HfTa3Al2C2 (P3m1) / DFT (PBEsol) / mean atomic volume 15 Å³/atom
Pt2Al3 (P-3m1), at 5 GPa / DFT (PBEsol) / unit cell dimension a 4.162 angstrom / lattice parameter c 5.141 angstrom / mass density 10.14 g/cm^3 / average distance from each atom to its closest neighbor 2.489 angstrom / shortest Al nearest-neighbour distance 2.474 angstrom / maximum distance from Al to its first-shell neighbors 3.016 angstrom; vs observed: Pt2Al3 (Ni2Al3 type, P-3m1) at ambient pressure: a = 4.207, c = 5.173 Å (powder XRD with LaB6 standard); Pt2Al3 (phase not stated) at ambient pressure: density 9.862 g/cm³ (phase stable below 1794 K, X-ray)
wurtzite indium(III) phosphide (P6_3mc) / HSE06 hybrid DFT / computed minimum direct band gap 1.529 eV; vs observed: InP (P63mc): band gap 1.42 eV (nanostructure, 300 K, photoluminescence)
B2 RhGa (Pm-3m) / PET-OMAD-S (machine-learned potential) / longitudinal sound speed in the polycrystalline material 5.022 km/s / v_t (polycrystal) 2.408 km/s / θ_D from the mean sound velocity 340.0 K
B2 nickel monoaluminide (Pm-3m) / DFT (PBEsol) / unit cell dimension a 2.862 angstrom / mass density 6.066 g/cm^3 / average distance from each atom to its closest neighbor 2.479 angstrom; vs observed: a = 2.887 Å (B2 (CsCl type), stoichiometric), density 5.88 g/cm³
tetragonal BaCu2S2, +1% biaxial strain in the (001) plane / PET-OMat-S+D3(BJ) (machine-learned potential) / mean atomic volume 19 Å³/atom; vs observed: unstrained BaCu2S2 (Pnma): volume 19.51 Å³/atom (diffraction)
IrRhPt2 (P3m1), on the lattice of IrRhAl2 / DFT (PBEsol) / basal-plane ρλ 4.939 10⁻¹⁶ Ω m² / ρ_0λ along c 6.493 10⁻¹⁶ Ω m²
LiI (P63mc) / SCAN / mean atomic volume 33 Å³/atom; vs observed: LiI (Fm-3m): volume 27.00 Å³/atom (diffraction)
zincblende gallium(III) phosphide (F-43m), at 1 GPa / GFN1-xTB (tight binding) / mean atomic volume 22 Å³/atom; vs observed: GaP (F-43m) at ambient pressure: volume 20.24 Å³/atom (diffraction)
Mo2CGe (P6_3/mmc) / AM05 / ΔE_f -0.2 eV/atom
Nb3Sb (Pm-3n), -1.2% uniaxial strain along [001] / PET-MAD-S 1.6 (machine-learned potential) / elastic strain energy 2.064 meV atom⁻¹ / axial stress under uniaxial loading (tensile positive) -3.067 GPa
B2NP (P3m1) / PET-OMAD-S (machine-learned potential) / mean atomic volume 9 Å³/atom
bcc barium metal, at 3 GPa / DFT-LDA / average DOS within approximately ±0.2 eV of the Fermi level 1.236 states/eV per atom / average electron speed at the Fermi level 4.353 10⁵ m/s / Hill shear modulus 8.56 GPa / Hill-averaged Young's modulus 21.99 GPa / elastic stiffness constant C11 21.65 GPa / elastic stiffness constant C12 14.74 GPa; vs observed: Ba (Im-3m) at ambient pressure: C11 12.6 GPa (single crystal), C12 8 GPa (single crystal); Ba (bcc (A2), Im-3m) at ambient pressure: Young's modulus 12.85 GPa (298 K); Ba (bcc, Im-3m) at ambient pressure: shear modulus 4.9 GPa
InScN2 (R3m) / DFT (PBEsol) (remark: without LO-TO splitting) / highest phonon wavenumber at q = 0 (without LO–TO splitting) 587 cm-1
SnGe (P63mc) / PET-OMAD-S (machine-learned potential) / mean atomic volume 29 Å³/atom
AlBPSb (P3m1) / LAK / CBM effective mass 0.28 mₑ
carbon (Fd-3m), +1.6% biaxial strain in the (001) plane / DFT (PBE) / mean atomic volume 6 Å³/atom; vs observed: unstrained C (Fd-3m): volume 5.67 Å³/atom (303 K, diffraction)
cooperite (platinum monosulfide), -1% biaxial strain in the (001) plane / DFT (PBEsol) / mean atomic volume 18 Å³/atom; vs observed: unstrained PtS (P42/mmc): volume 18.36 Å³/atom (diffraction)
NaCl-type yttrium monosulfide, at 0.5 GPa / PET-OMAD-S (machine-learned potential) / Hill shear modulus 41.33 GPa / Hill-averaged Young's modulus 108.8 GPa / elastic stiffness constant C11 251.0 GPa / elastic stiffness constant C12 22.60 GPa / elastic stiffness constant C44 17.51 GPa / ν (Hill average) 0.316; vs observed: YS (Fm-3m): shear modulus 48.9 GPa (from the elastic constants, on a single crystal); YS (Fm-3m) at ambient pressure: Young's modulus 125.5 GPa (single crystal, isotropic average of ultrasonic single-crystal elastic constants), C11 250 GPa, C12 20 GPa, C44 30 GPa; YS (NaCl type, Fm-3m) at ambient pressure: Poisson's ratio 0.284 (polycrystal)
zincblende aluminium phosphide, +1% uniaxial strain along [001] / DFT (PBEsol) / directional harmonic mean hole mass ⟨1/m_h*⟩⁻¹ 0.344 mₑ / elastic strain energy 0.521 meV atom⁻¹ / axial stress under uniaxial loading (tensile positive) 0.849 GPa
AgAlSi (P4/nmm) / DFT (PBEsol) / incompressibility 87 GPa
AlB2-type magnesium diboride, at 10 GPa / DFT (PBEsol) / lowest optical phonon frequency at Γ (imaginary shown as negative) 377.2 cm-1 / ρ_ab (phonon-limited, 300 K) 4.732 uOhm cm / phonon-induced electrical resistivity in the c direction at 300 K 4.374 uOhm cm / λ_e-ph 0.530 / average distance an electron travels between collisions at 300 K 23.54 nm; vs observed: MgB2 (P6/mmm) at ambient pressure: resistivity 16 μΩ cm (single crystal, 270 K, approximate), electron–phonon coupling constant 0.9 (by McMillan's formula, from measured Tc and average phonon energy, mu* = 0.1 assumed)
cubic barium fluoride, +1.2% uniaxial strain along [001] / PET-OMat-S+D3(BJ) (machine-learned potential) / mean atomic volume 20 Å³/atom; vs observed: unstrained BaF2 (Fm-3m): volume 19.86 Å³/atom (diffraction)
WHfN2 (P-6m2), on the lattice of WMoN2 / WC / average DOS within approximately ±0.2 eV of the Fermi level 0.185 states/eV per atom / average electron speed at the Fermi level 3.127 10⁵ m/s